Calculated properties

Calculations on a (010)-oriented slab of PbCO₃ (t ≈ 8 Å, outermost O atoms replaced with S) with WC yield an electron affinity of 3.41 eV.
With r2SCAN+D3(BJ), we obtain for trigonal ZrSn₂S₅Se [No. 156] a lattice constant a of 3.692 Å and a lattice constant c of 17.89 Å.
In experiments on the (001) surface of TiC (Fm-3m), the work function is 3.8 eV ((001) face, experiment quoted from Oshima et al.). With GGA-PBEsol, we obtain for the rock-salt TiC(001) surface [No. 225] (12.9 Å thick film) a work function of 4.62 eV.
Calculations on the monoclinic ordered Cd₀.₇₅Zn₀.₂₅S₀.₅Se₀.₅(010) surface [No. 8] (10.3 Å thick film) with PET-OMAD-S (machine-learned potential) yield a surface energy of 0.34 J/m².
With GGA-PBEsol, we obtain for the (110) surface of NbP [I41md] (8.2 Å film) a mean distance to the nearest neighbour of 2.461 Å, a distance between the film's outermost nuclei of 7.147 Å and a shortest distance between two atoms of 2.380 Å.
Calculations on a Cd substitutional on Cu in chalcopyrite CuAlS₂ [No. 122] (1 of 8 replaced) with GGA-PBE (remark: doubtful) yield a net spin moment of the cell of 0.133 μB and a largest spin moment on one atom of 0.011 μB.
With PET-OMat-S (machine-learned potential), we obtain for the trigonal Mg₂CdO₃(101̄0) surface [No. 164] (5.3 Å thick film) a surface energy of 2.02 J/m².
Experimentally, CrCl3 (2D monolayer of edge-sharing CrCl6 octahedra, R-3) has a band gap of 2.68 eV (monolayer, film, 4.3 K, scanning tunnelling spectroscopy). With optB88-vdW, we obtain for a sheet of rhombohedral CrCl3 [R-3] (1 layer) a calculated band gap of 1.84 eV.
Calculations on a C substitutional on N in B1 AlN (1 of 16 replaced) with PBE+D3(BJ) (remark: doubtful) yield a net spin moment of the cell of 0.343 μB and a largest spin moment on one atom of 0.066 μB.
In the lab, SnO2 (P42/mnm) shows an ionisation energy of 7.9 eV. Calculations on the trigonal SnO₂(101̄0) surface [No. 152] (7.6 Å thick film) with PBE+D3(BJ) yield an ionization potential of 6.95 eV.
Calculations on a Co substitutional on Pt in monoclinic PtPdNi₂Si₄ [No. 6] (1 of 4 replaced) with SevenNet-l3i5 (machine-learned potential) yield a substitution energy of 0.28 eV.
Calculations on a two-dimensional structure of rhombohedral Li₂ReCl₆ [No. 148] (number of layers: 2) with LDA yield an ionization potential of 6.38 eV.
With LDA, we obtain for the L12 TaCo₃(111) surface [No. 221] (10.4 Å thick film) a work function of 5.22 eV.
Experimentally, Mn3AgN (Pm-3m) has a volume of 12.99 Å³/atom (diffraction). With GGA-PBE, we obtain for antiperovskite Mn₃AgN [No. 221] a volume of 12.9 Å³ per atom.
Calculations on monoclinic AgBiSeS [No. 10] with PET-OMat-S (machine-learned potential) yield an energy of mixing from AgBiSe2 and AgBiS2 in the R-3m structure of 7.926 meV/atom.
Calculations on the orthorhombic Fe₃CoB₂(110) surface [No. 42] (7.0 Å thick film) with LDA yield a density of states within about 0.2 eV of the Fermi level of 0.866 states/eV per atom, a spin polarisation near the Fermi level of -22.18 % and a largest spin moment on one atom of 2.288 μB.
With GGA-PBEsol, we obtain for cubic ordered Na₀.₅Li₀.₅Ag₃I₄ [No. 216] a mean electron mass of 0.21 electron masses.
When GaSe (P63mc) is measured, the band gap is 2.3 eV (film, 3 layers, 77 K, scanning tunnelling spectroscopy). With PBE+D4, we obtain for a two-dimensional structure of δ-GaSe [No. 186] (number of layers: 2) a calculated band gap of 1.47 eV.
With GGA-PBEsol, we obtain for TbYNi4 [F-43m] a density of states within about 0.4 eV of the Fermi level of 1.660 states/eV per atom, a spin polarisation near the Fermi level of -59.58 % and a largest spin moment on one atom of 5.782 μB.
Calculations on trigonal ordered InSe₀.₅S₀.₅ [No. 156] with PET-OMat-S+D3(BJ) (machine-learned potential) yield a bulk modulus of 30 GPa.
Calculations on orthorhombic BAlIn₂Sb₂As₂ [No. 38] with r²SCAN yield a mean distance from In to its 4 nearest neighbours of 2.707 Å.
With GGA-PBE, we obtain for Au substituting for Pd in Pd2Al3 [C2/m] (under -1.5% of biaxial strain in the (11-20) plane, 1 in 12) (remark: doubtful: it includes the strain energy of another functional's geometry) a substitution energy of 0.91 eV.
Calculations on a two-dimensional structure of rhombohedral SnZnSe₂ [No. 160] (layer count 1) with PBE+D3(BJ) yield a cleavage energy of 0.36 J/m².
As measured, Ti (P63/mmc) has a work function of 4.33 eV (approximate). Calculations on the α-Ti(112̄0) surface (10.3 Å thick film) with GGA-PBE yield a work function of 3.20 eV.
Calculations on the orthorhombic Mg₂SnS₃(010) surface [No. 71] (11.0 Å thick film) with GGA-PBE yield an ionization potential of 4.66 eV.
Measurements on C (P63/mmc) find a highest zone-centre phonon of 1588 cm⁻¹ (graphite, E1u infrared-active mode, infrared spectroscopy). Calculations on graphite (C) [No. 194] with LDA (remark: without LO-TO splitting) yield a top optical phonon of 1612 cm⁻¹.
With GGA-PBEsol, we obtain for a Ga substitutional on Ge in tetragonal Cu₂FeGeS₄ [No. 121] (1 of 4 replaced) a substitution energy of -0.80 eV.
With GGA-PBE, we obtain for orthorhombic Na₂LiN₃O₆ [No. 44] a density of 2.049 g/cm³, a mean distance to the nearest neighbour of 1.558 Å, a lattice constant a of 5.332 Å, a lattice constant b of 10.55 Å, a lattice constant c of 5.500 Å and a mean distance from Na to its 7 nearest neighbours of 2.499 Å.
Calculations on the hexagonal ReRu₃(0001) surface [No. 194] (8.7 Å thick film) with RPBE yield a calculated band gap of 0.00 eV.
With GGA-PBE, we obtain for the rhombohedral ordered Ga₀.₂₅In₀.₇₅As(112̄0) surface [No. 160] (10.8 Å thick film) a surface energy of 0.43 J/m².
Calculations on a neutral vacancy on the Mn sublattice in tetragonal Na₂MnCoAs₂ [No. 115] (calculated in a cell of 24 atoms) with LDA (remark: doubtful) yield a density of states within about 0.4 eV of the Fermi level of 0.498 states/eV per atom, a spin polarisation near the Fermi level of 16.22 %, a net spin moment of the cell of 2.241 μB and a largest spin moment on one atom of 2.913 μB.
Calculations on the β-Si₃N₄(0001) surface (7.3 Å thick film) with GGA-PBE yield an ionization potential of 5.76 eV.